AM05 predicts that cubic BaZrO3 ((001) plane strained biaxially by +3%) has a volume of 15.4 Å³ per atom. As measured, unstrained BaZrO3 (Pm-3m) has a volume of 14.73 Å³/atom (diffraction).
Stillinger-Weber (force field) gives Cd2HgZn2S5 (space group Cm) (+1% uniaxial strain along [010]) a volume of 22.9 Å³ per atom.
DFT-PBE gives Al3InAs4 (space group P-43m) (-1% uniaxial strain parallel to [110]) a volume of 24.8 Å³ per atom.
DFT-PBEsol predicts that ScSbGe2Te2 (space group P4mm) (-1% biaxial strain in the (001) plane) has a volume of 22.9 Å³ per atom.